At the r²SCAN level, Sn₃PdIr₂Sc₃ in P6̄2m, hexagonal shows a plasma frequency of 2.3 eV, a root mean square electron velocity on the Fermi surface of 0.46 ×10⁶ m/s, an Allen–Dynes logarithmically averaged phonon energy of 13 meV, an Allen–Dynes root-mean-square phonon frequency ω_2 of 17 meV, an Eliashberg function moment 2∫ω α²F(ω) dω of 56 meV² and an energy below which phonons contribute 50% of the EPC constant λ of 14 meV.

According to PBEsol + SOC, Y2BiSb in R-3m has a temperature coefficient of resistance (TCR) at 300 K of 0.35 % per K, a volume resistivity at 77 K of 3.8 uOhm cm, a ρ_wire (8 nm, 300 K, best of three axes) of 80 uOhm cm, a current-weighted average electron MFP ⟨ℓ⟩ at 300 K of 22 nm, a transport relaxation time τ_tr (Drude model, 300 K) of 31 fs and an electronic thermal conductivity from the Wiedemann–Franz law at 300 K of 33 W/m-K.

Measurements on Ba2BiNbO6 (double perovskite, R-3) find a smallest direct gap of 3.24 eV (film, UV-vis transmission and reflection) and a band gap of 2.8 eV (film, 300 K, UV-vis-NIR absorption). At the r²SCAN level, Ba2BiNbO6 in R-3 shows a theoretical minimum vertical gap between the valence and conduction bands of 2.46 eV and a theoretical band gap including spin-orbit coupling of 2.08 eV.

According to r2SCAN + SOC, electron carriers in As₂P in C2/m, monoclinic (remark: The undoped crystal's own electrons and holes change the coefficient by 10 μV/K or more up to 10¹⁸ per cm³ at 900 K, and the second set's often at heavier doping and lower temperature too. Those values hang on the gap, and on giving electrons and holes the same relaxation time. r2SCAN usually makes a gap too narrow. HSE06 gives these bands a gap of 1.47 eV) has a Seebeck coefficient at 300 K and a carrier concentration of 1e+18 cm⁻³ of -497 μV/K, a Seebeck coefficient at 300 K and a carrier concentration of 1e+19 cm⁻³ of -308 μV/K, a Seebeck coefficient at 300 K and a carrier concentration of 1e+20 cm⁻³ of -145 μV/K and a Seebeck coefficient at 300 K and a carrier concentration of 1e+21 cm⁻³ of -40 μV/K.

According to r²SCAN, Zn₂Sr₂O₂SeS in P3m1, trigonal has a maximum Pockels coefficient r_max of 2.86 pm/V, a maximum electro-optic figure of merit n³r of 23.0 pm/V and a largest electro-optic n³r normalised to the permittivity along the field of 2.49 pm/V.

According to r²SCAN, the Yb 4d core level of Yb3Pt3TlPb2 in Amm2 (reference: fcc ytterbium, in space group 225) has a core-level binding energy shift of 0.45 eV, a core-level shift in the initial-state approximation of 0.05 eV and a screening correction to the initial-state core-level shift of 0.39 eV.

According to r²SCAN, SnZrO₄ in Cmmm, orthorhombic (at 300 kelvin) has a lattice thermal conductivity along the a axis within a single 100 nm grain of 13 W/m-K, a κ_L along b in a single 100 nm grain of 15 W/m-K and a single-grain lattice thermal conductivity κ_l (c axis, 100 nm grain) of 22 W/m-K.

According to r²SCAN, CrAg₃O₄Cl in P4/nmm, tetragonal (remark: has imaginary modes) has a wavenumber of the most imaginary phonon mode of -51 1/cm, a high-frequency edge of the phonon DOS of 917 1/cm and a highest Γ-point LO phonon wavenumber of 917 1/cm.

At the r²SCAN level, SnLaSbO₆ in P312, trigonal (remark: signs depend on the cell's orientation) shows a piezoelectric charge constant (d14) of 0.1 pC/N and a piezoelectric charge constant (d22) of 0.9 pC/N.

According to r²SCAN, Nb₇TaLi₈O₂₄ in R3, rhombohedral has a powder SHG coefficient of 12.6 pm/V, a max. d_SHG (all polarizations parallel) of 22.3 pm/V and a Miller's rule coefficient Δ of 0.217 pm/V.

According to r²SCAN, BaGeB₂Se₆ in P1, triclinic (remark: signs depend on the cell's orientation) has a Pockels coefficient r33 of 1.60 pm/V, a Pockels coefficient r12 of -1.55 pm/V, a Pockels coefficient r32 of -1.36 pm/V, a Pockels coefficient r21 of 1.30 pm/V, a Pockels coefficient r62 of 0.97 pm/V and a Pockels coefficient r43 of -0.89 pm/V.

According to r²SCAN, RhLaSr₃O₆ in R3̄c, rhombohedral has a square root of the per-axis mean-square displacement (MSD) of Sr at 0 K of 0.039 angstrom, a square root of the per-axis mean-square displacement (MSD) of La at 0 K of 0.032 angstrom, a square root of the per-axis mean-square displacement (MSD) of Rh at 0 K of 0.030 angstrom and a square root of the per-axis mean-square displacement (MSD) of O at 0 K of 0.059 angstrom.

According to r²SCAN, RhYBa₃O₆ in R3̄c, rhombohedral has an E_hull of 0.0 meV atom⁻¹, a crystal binding energy relative to isolated atoms of 5.73 eV/atom and a ρ_calc of 6.57 g/cm^3.

At the r²SCAN level, ThPd2Si2 in I4/mmm shows a temperature coefficient of resistance (TCR) at 300 K of 0.36 % per K, a volume resistivity at 77 K of 3.1 uOhm cm, a ρ_wire (8 nm, 300 K, best of three axes) of 21 uOhm cm, a current-weighted average electron MFP ⟨ℓ⟩ at 300 K of 7.8 nm, a transport relaxation time τ_tr (Drude model, 300 K) of 11 fs and an electronic thermal conductivity from the Wiedemann–Franz law at 300 K of 41 W/m-K.

At the r2SCAN+rVV10 level, ordered Mg₀.₂Zn₀.₈Te in P3m1, trigonal (at 300 kelvin) shows a percentage ratio of third-order to harmonic forces under classical thermal sampling of 22 and a percentage of the inverse lifetime of heat-carrying phonons due to four-phonon collisions of 22.

According to r²SCAN, SrSbAsO₆ in P312, trigonal has a static k value of 9.3.